Computed values

ZrSe2 (P-3m1) / derived from HSE06+D3 and from r2SCAN's bands fitted to HSE06's (with spin-orbit coupling) / calculated energy gap including spin-orbit interaction 0.42 eV; vs lab value: band gap = 1.18 eV
Ga₂SiTe (I-42d, no. 122), temperature: 300, carriers: electrons, doping: 19 / r2SCAN's bands with HSE06's correction to the gap (with spin-orbit coupling) / calculated energy gap including spin-orbit interaction 1.28 eV